Calculated properties

* orthorhombic W₂Ta in Fmmm, biaxial ε∥ = +0.75%, (001) plane: DFT (PBE) (remark: without LO-TO splitting) ω_max(Γ) 188 cm^-1
* Ac2ZnSn in Fm-3m: MACE-MPA-0 (machine-learned potential) (remark: without LO-TO splitting) ω_max(Γ) 101 cm^-1
* tetragonal Zn₃SSe₂ in I4̄m2: DFT (PBEsol) (remark: without LO-TO splitting) ω_max(Γ) 295 cm^-1
* trigonal ordered Si₀.₁₂₅Ge₀.₈₇₅ in P3m1, uniaxially strained by -4.5% along [0001], zero transverse strain: DFT-LDA (remark: without LO-TO splitting) ω_max(Γ) 422 cm^-1
* MoSSe in P-6m2, +1% uniaxial strain along [0001]: GFN1-xTB (tight binding) (remark: doubtful: it relaxed to a cell whose proportions differ from the given one's by over 8%; without LO-TO splitting) ω_max(Γ) 390 cm^-1 [observed: MoSSe (Janus 2H-type monolayer, P3m1): highest zone-centre phonon = 441 cm⁻¹ (monolayer, 298 K, Raman)]
* monoclinic HfSSe in C2/m: PET-MAD-S 1.6+D3(BJ) (machine-learned potential) (remark: without LO-TO splitting) ω_max(Γ) 308 cm^-1
* ZnReN2 in P63/mmc: PET-MAD-S 1.6 (machine-learned potential) (remark: doubtful: it relaxed to a cell whose proportions differ from the given one's by over 8%; without LO-TO splitting) ω_max(Γ) 660 cm^-1
* rhombohedral IrRu₅ in R32: DFT (PBEsol) (remark: without LO-TO splitting) ω_max(Γ) 264 cm^-1
* monoclinic GaScO₃ in Cm: DFT (PBE) (remark: without LO-TO splitting) ω_max(Γ) 716 cm^-1
* orthorhombic zirconium dialuminide in Fddd: PET-OMAD-S (machine-learned potential) (remark: without LO-TO splitting) ω_max(Γ) 348 cm^-1
* rhombohedral Ni₃PtGe₄ in R3: MACE-MPA-0 (machine-learned potential) (remark: without LO-TO splitting) ω_max(Γ) 197 cm^-1
* orthorhombic ZnHg₂Te₃ in Imm2, biaxial ε∥ = -0.75%, (010) plane: PET-OMAD-S+D3(BJ) (machine-learned potential) (remark: without LO-TO splitting) ω_max(Γ) 192 cm^-1
* rhombohedral InGaPSb in R3m, under uniaxial strain of -1.6% in the [0001] direction: PET-MAD-S 1.6 (machine-learned potential) (remark: without LO-TO splitting) ω_max(Γ) 339 cm^-1
* calcite-type scandium orthoborate: r2SCAN meta-GGA (remark: without LO-TO splitting) ω_max(Γ) 1235 cm^-1
* rhombohedral indium(II) telluride in R3m: r²SCAN+D3(BJ) (remark: without LO-TO splitting) ω_max(Γ) 206 cm^-1
* orthorhombic Zn₃HgSe₂Te₂ in Pmm2, under uniaxial strain of +1.5% in the [100] direction: PET-MAD-S 1.6+D3(BJ) (machine-learned potential) (remark: without LO-TO splitting) ω_max(Γ) 213 cm^-1
* monoclinic HfGeSi₂O₈ in Pm: PET-OMAD-S+D3(BJ) (machine-learned potential) (remark: without LO-TO splitting) ω_max(Γ) 899 cm^-1
* tetragonal copper thiogallate in P4/mmm, under uniaxial strain of +3% in the [001] direction: r2SCAN meta-GGA (remark: without LO-TO splitting) ω_max(Γ) 281 cm^-1 [observed: unstrained CuGaS2 (chalcopyrite, I-42d): highest zone-centre phonon = 372 cm⁻¹ (Raman spectroscopy)]
* tungsten(IV) sulfide, sheet, under an in-plane biaxial strain of +1.5%: DFT-LDA (remark: without LO-TO splitting) ω_max(Γ) 436 cm^-1
* monoclinic GaInSc₄N₆ in C2/m: PET-MAD-S 1.6 (machine-learned potential) (remark: without LO-TO splitting) ω_max(Γ) 635 cm^-1
* orthorhombic ordered Sn₀.₅Ge₀.₅O₂ in Cmmm, biaxial ε∥ = +3%, (001) plane: PBE+D3(BJ) (remark: without LO-TO splitting) ω_max(Γ) 724 cm^-1
* tetragonal ZnLi₆O₄ in P4₂/nmc, biaxial ε∥ = +0.5%, (001) plane: PET-OMAD-S (machine-learned potential) (remark: without LO-TO splitting) ω_max(Γ) 678 cm^-1
* Cd2SeTe in R3m, +3% biaxial strain in the (0001) plane: vdW-DF2 (remark: without LO-TO splitting) ω_max(Γ) 154 cm^-1
* rhombohedral GaInO₃ in R3̄, biaxial ε∥ = +1%, (0001) plane: SevenNet-l3i5+D3(BJ) (machine-learned potential) (remark: without LO-TO splitting) ω_max(Γ) 618 cm^-1
* orthorhombic InCuSiO₄ in I2₁2₁2₁: MACE-MPA-0 (machine-learned potential) (remark: doubtful: it relaxed to a cell whose proportions differ from the given one's by over 8%; without LO-TO splitting) ω_max(Γ) 833 cm^-1
* tetragonal TiHfPb₂O₆ in P4/mmm: DFT (PBE) (remark: without LO-TO splitting) ω_max(Γ) 715 cm^-1
* hexagonal MoWS₂Se₂ in P6̄m2, under uniaxial strain of +1.5% in the [11̄00] direction: PBE+D3(BJ) (remark: without LO-TO splitting) ω_max(Γ) 421 cm^-1
* ScInSTe₂, sheet, under an in-plane biaxial strain of -2%: PET-OMat-S (machine-learned potential) (remark: without LO-TO splitting) ω_max(Γ) 283 cm^-1
* orthorhombic AlB₃N₃P in Pmm2: PBE+D3(BJ) (remark: without LO-TO splitting) ω_max(Γ) 1280 cm^-1
* nitratine (nitrate of soda), biaxial ε∥ = -2%, (0001) plane: PBE+D3 (remark: without LO-TO splitting) ω_max(Γ) 1350 cm^-1 [observed: NaNO3 (R-3c): highest zone-centre phonon = 1384 cm⁻¹ (powder, film, micro-Raman)]
* indium(II) selenide, sheet, under an in-plane biaxial strain of +2%: DFT (PBE) (remark: without LO-TO splitting) ω_max(Γ) 208 cm^-1
* rock-salt tin monophosphide in Fm3̄m, under uniaxial strain of +4.5% in the [001] direction: SCAN (remark: without LO-TO splitting) ω_max(Γ) 165 cm^-1